{"formula": "cuprous iodide (CuI)", "sg": "P3m1", "experiment": "CuI (F-43m): volume 27.74 Å³/atom (diffraction)", "xc": "PBE+D3(BJ)", "cell volume per atom [Å3/atom]": 25.8}
{"formula": "trisodium arsenide (Na3As)", "sg": "P6_3/mmc", "experiment": "volume 25.17 Å³/atom (diffraction)", "xc": "GGA-PBEsol", "cell volume per atom [Å3/atom]": 24.7}
{"formula": "elemental tin (Sn)", "sg": "Pm-3m", "experiment": "Sn (I41/amd): volume 27.06 Å³/atom (298 K, diffraction)", "xc": "PET-OMat-S (machine-learned potential)", "cell volume per atom [Å3/atom]": 29.4}
{"formula": "indium monophosphide (InP)", "case": "under uniaxial strain of -1.5% in the [110] direction", "experiment": "unstrained InP (F-43m): volume 25.03 Å³/atom (diffraction)", "xc": "GGA-PBEsol", "cell volume per atom [Å3/atom]": 25.2}
{"formula": "C1b MnPtSn", "case": "P = 12 GPa", "experiment": "MnPtSn (F-43m) at ambient pressure: volume 20.48 Å³/atom (diffraction)", "xc": "GGA-PBEsol", "cell volume per atom [Å3/atom]": 17.6}
{"formula": "Sn2SeTe", "sg": "P4/mmm", "xc": "r2SCAN+rVV10", "cell volume per atom [Å3/atom]": 29.3}
{"formula": "tin(IV) oxide (SnO2)", "sg": "P6_3/mmc", "experiment": "SnO2 (P42/mnm): volume 11.92 Å³/atom (diffraction)", "xc": "GGA-PBE", "cell volume per atom [Å3/atom]": 29.8}
{"formula": "WMoSi4", "sg": "Cmmm", "xc": "PET-OMAD-S (machine-learned potential)", "cell volume per atom [Å3/atom]": 13.3}
{"formula": "Sn3MgO4", "sg": "Amm2", "case": "(001) biaxial strain, ε = -0.8%", "xc": "PET-MAD-S 1.6+D3(BJ) (machine-learned potential)", "cell volume per atom [Å3/atom]": 17.3}
{"formula": "Ta3Hg", "sg": "Pm-3m", "xc": "GGA-PBEsol", "cell volume per atom [Å3/atom]": 17.9}
{"formula": "NiCu2Al", "sg": "F-43m", "xc": "RPBE", "cell volume per atom [Å3/atom]": 12.5}
{"formula": "IrNiGeSi", "sg": "Pm", "case": "-0.75% biaxial strain in the (001) plane", "xc": "PET-MAD-S 1.6 (machine-learned potential)", "cell volume per atom [Å3/atom]": 13.7}
{"formula": "TaTi3Si3Ge", "sg": "Pmm2", "case": "(001) biaxial strain, ε = +2.4%", "xc": "MACE-MPA-0 (machine-learned potential)", "cell volume per atom [Å3/atom]": 15.6}
{"formula": "lead monoselenide (PbSe)", "sg": "P6_3/mmc", "experiment": "PbSe (Fm-3m): volume 28.45 Å³/atom (120 K, diffraction)", "xc": "SevenNet-0 (machine-learned potential)", "cell volume per atom [Å3/atom]": 37.3}
{"formula": "Al8C4S3O", "sg": "R3m", "xc": "PET-OMat-S (machine-learned potential)", "cell volume per atom [Å3/atom]": 15.1}
{"formula": "ordered RuGe0.25Si0.75", "sg": "R3", "xc": "PET-OMat-S (machine-learned potential)", "cell volume per atom [Å3/atom]": 13.6}